Calculated properties

At the DFT (PBEsol) level, Sr2GeSe3 in P-3m1 shows a volume of 27.1 Å³ per atom.
At the r2SCAN meta-GGA level, CsNaCd2Sb2 in P-3m1 shows a volume of 32.9 Å³ per atom.
According to vdW-DF3-opt1, ordered Mg0.25Zn0.75Se in Pm has a volume of 23.1 Å³ per atom.
According to r²SCAN+D3(BJ)-ATM, ordered ZrTe0.75Se0.25 in I4mm has a volume of 24.3 Å³ per atom.
At the r²SCAN+rVV10 level, Cu2CoSiSe2Te2 in C2 (remark: not the ground state) shows a volume of 23.0 Å³ per atom.
According to r2SCAN meta-GGA, Rh3Pt in Cmmm has a volume of 14.1 Å³ per atom.
At the PBEsol+U level, Y2Ni2GeSi in P-6m2 shows a volume of 17.5 Å³ per atom.
According to r2SCAN meta-GGA, Ag2SnPbBr6 in Cm ((001) in-plane biaxial strain of +1%) has a volume of 37.2 Å³ per atom.
According to SevenNet-0 (machine-learned potential), ZrMnCoGe in F-43m ((001) in-plane biaxial strain of +3%) has a volume of 14.4 Å³ per atom.
According to WC, wurtzite CdS in P63mc has a volume of 24.6 Å³ per atom. In the lab, it shows a volume of 25.12 Å³/atom (diffraction).
At the r2SCAN meta-GGA level, BiMoN3 in Cmcm shows a volume of 14.6 Å³ per atom.
At the r2SCAN meta-GGA level, L12 Ni3Sn in Pm-3m (-0.8% uniaxial strain along [001]) shows a volume of 12.5 Å³ per atom. In the lab, unstrained Ni3Sn (Pm-3m) shows a volume of 13.03 Å³/atom (diffraction).
At the rVV10 level, AgNCO in Cmcm ((010) in-plane biaxial strain of +0.8%) shows a volume of 15.5 Å³ per atom.
According to HSE06 hybrid DFT, SrCaNCl in R-3m has a volume of 21.0 Å³ per atom.
According to SevenNet-l3i5 (machine-learned potential), ordered In0.5Al0.5Sb in P-4m2 (3 GPa) has a volume of 31.2 Å³ per atom.
At the r²SCAN+SOC level, Ag5Cu in P4/mmm shows a volume of 16.3 Å³ per atom.